Simulation summary

1. gold monoiodide, free-standing 2D crystal: PBE out-of-plane distance between the outermost atoms 4.375 Å
2. yttrium iridium silicide YIr<sub>2</sub>Si<sub>2</sub> (No. 139), at 6 GPa: LDA (remark: doubtful) distance from silicon to the closest atom in its first coordination shell 2.338 Å, distance from silicon to the furthest atom in its first coordination sphere 2.357 Å
3. copper gallium bromide CuGaBr<sub>4</sub> (No. 12): MACE-MPA-0+D3(BJ) (machine-learned potential) ΔE<sub>f</sub> -0.81 eV/atom
4. zinc diiodide (No. 166), on the lattice of NiI2: rev-vdW-DF2 effective mass of electrons 0.31 m0
5. In<sub>2</sub>NP (No. 164): rev-vdW-DF2 ΔE<sub>f</sub> 0.36 eV/atom
6. B2 CoFe (No. 221), at 3 GPa: LDA (remark: without LO-TO splitting) highest optical phonon frequency at Γ 244 cm⁻¹
7. Sn2Ge3 (Cm): PBEsol ΔE<sub>f</sub> 0.04 eV/atom
8. sodium lanthanum titanate (No. 121): PBEsol unit-cell parameter a 5.410 Å, unit-cell edge length c 7.805 Å, mass density 5.140 g cm⁻³, average distance from each atom to its closest neighbor 2.057 Å
9. yttrium scandium indium nitride YScInN<sub>3</sub> (No. 156): PET-OMAD-S (machine-learned potential) volume per atom 12.6 Å^3/atom
10. α-tungstic oxide (No. 130): r²SCAN unit-cell parameter a 5.221 Å, unit-cell edge length c 7.946 Å, mass density 7.110 g cm⁻³, average distance from each atom to its closest neighbor 1.818 Å, distance from tungsten to the closest atom in its first coordination shell 1.739 Å, distance from tungsten to the furthest atom in its first coordination sphere 1.896 Å; vs lab value: a = 5.288, c = 7.863 Å (diffraction); WO3 (P21/c): density = 7.16 g/cm³ (specific gravity)
11. vanadium tungsten boride VWB<sub>4</sub> (No. 187): vdW-DF-C09 calculated energy band gap 0.00 eV
12. magnesium zinc oxide Mg<sub>3</sub>ZnO<sub>4</sub> (No. 65), -2% biaxial strain in the (001) plane: MACE-MPA-0 (machine-learned potential) (remark: without LO-TO splitting) highest optical phonon frequency at Γ 555 cm⁻¹